| formula | symmetry | case | theory | result | observed |
|---|---|---|---|---|---|
| rhombohedral double perovskite Ba2BiTaO6 | - | - | DFT-HSE06 | calculated E_g (direct) 3.65 eV | Ba2BiTaO6 (R-3): band gap = 3.2 eV (film, 40 nm, optical absorption) |
| orthorhombic LiCu3O2 | Pccm, #49 | - | DFT-HSE06 | calculated E_g 2.25 eV | - |
| monoclinic Si2OCl2 | C2/m, #12 | start: r²SCAN | G0W0 from r2SCAN | smallest direct quasiparticle gap from G0W0 on top of r2SCAN 2.77 eV; r2SCAN-based G0W0 direct–fundamental gap difference 0.00 eV | - |
| trigonal CdGa2Ge2Te2Br2 | P-3m1, #164 | - | r2SCAN+D4 | ΔH_f -0.54 eV per atom | - |
| hexagonal AlTi4N3 | P-6m2, #187 | - | phonons alone in r2SCAN, at 300 K | electron λ_mfp (300 K, r2SCAN) 14.1 nm | - |
| CuGe2ICl2 | P-3m1 | - | DFT-HSE06 | calculated E_g 0.05 eV | - |
| hexagonal LaHI2 | P6_3/mmc, #194 | - | r2SCAN+D4 | ΔH_f -1.53 eV per atom | - |
| cubic K2NaAlH6 | Fm-3m, #225 | - | HSE06+D3 | ΔH_f -0.36 eV per atom | - |
| orthorhombic lithium metaborate (LiBO2) | Pca2_1, #29 | - | DFT-HSE06 | calculated E_g 9.95 eV | LiBO2 (P21/c): optical gap = 7.56 eV (vacuum-UV transmission cutoff) |
| monoclinic Sr2(BH4)I3 | Pm, #6 | - | DFT (LDA) | V/N 23.7 A^3/atom | - |
| Sc2PbH2 | I4/mmm | - | DFT-r2SCAN | V/N 14.4 A^3/atom | - |
| hexagonal YTaN2 | P6_3/mmc, #194 | - | DFT-r2SCAN | net spin moment 0.00 Bohr magnetons per atom | - |